With MS-B86bl, we obtain for Na2InBiIBr5 (space group P1) (remark: doubtful) an electron effective mass of 0.66 m0.
Calculations on TiPd4 (space group I4/m) with HSE06 yield a formation energy per atom of -0.59 eV/atom.
With PET-OMAD-S (machine-learned potential), we obtain for LaNi2P2 (space group I4/mmm) a single-crystal elastic constant C44 of 83.51 GPa, a Poisson's ratio (Hill) of 0.263, a v_L (polycrystal) of 5.440 km/s, an aggregate shear-wave velocity V_S of 3.087 km/s and a Debye temperature (elastic) of 415.0 K. Experimentally, LaNi2P2 (I4/mmm) has a Debye temperature of 426 K (ThCr2Si2-type body-centred tetragonal, ceramic, calorimetric, low-temperature heat capacity).
Calculations on LiNbO3-type MgTiO3 (space group R3c) with PBEsol+DMFT yield a largest screened d-shell local moment in the paramagnetic phase of 0.032 Bohr magnetons and a largest equal-time local magnetic moment of any d shell of 1.173 Bohr magnetons.
With vdW-DF2, we obtain for AuCu (space group P-6m2) an in-plane ρλ product of 9.006 10⁻¹⁶ Ω m² and a ρλ product along [001] of 9.445 10⁻¹⁶ Ω m².
With r²SCAN, we obtain for CdO (space group P63/m) a theoretical E_g^dir of 0.485 eV. Experimentally, CdO (Fm-3m) has a smallest direct gap of 2.35 eV (295 K).
With PET-OMat-S (machine-learned potential), we obtain for Cu5InSb (space group P4/mmm) a single-crystal elastic constant C44 of 33.39 GPa and a Poisson's ratio (Hill) of 0.416.
With LDA, we obtain for MgPd2Cu (space group Fm-3m) a mean atomic volume of 13.5 Å^3/atom.
With PBEsol, we obtain for CsK2CeCl6 (space group R3) a max. atomic spin moment m_s of 0.975 Bohr magnetons.
Calculations on Ti2CuAl5 (space group Cmmm) with PBEsol yield a mean density of states in a window of roughly ±0.2 eV centred on E_F of 0.338 states/eV per atom, a Hill-averaged shear modulus G_H of 88.93 GPa, a Young's modulus (Voigt–Reuss–Hill average) of 214.0 GPa, a Poisson's ratio (Hill) of 0.203, a v_L (polycrystal) of 7.596 km/s and an aggregate shear-wave velocity V_S of 4.637 km/s.
Calculations on HfTiZrPd (space group P4mm) with HSE06 yield a mean density of states in a window of roughly ±0.2 eV centred on E_F of 0.692 states/eV per atom and an avg. Fermi velocity v_F of 3.526 10⁵ m/s.
With LDA, we obtain for PbCd5Se6 (space group R3) (remark: without LO-TO splitting) a highest phonon wavenumber at q = 0 (without LO–TO splitting) of 199 cm⁻¹.
With DSH, we obtain for La3YB4S12 (space group Pm) a theoretical E_gap of 3.22 eV.
Calculations on K2O (space group P42/mnm) with N12 yield a Hill-averaged shear modulus G_H of 7.72 GPa, a Young's modulus (Voigt–Reuss–Hill average) of 20.81 GPa, a single-crystal elastic constant C11 of 23.16 GPa, a single-crystal elastic constant C12 of 20.88 GPa and a single-crystal elastic constant C13 of 18.81 GPa.
With PBEsol+U, we obtain for Cu3Sc3SiSe8 (space group P-4) a theoretical E_gap of 1.49 eV.
Calculations on Cu2MgSiTe4 (space group I-42m) with PBEsol+SOC yield an electron effective mass of 0.08 m0.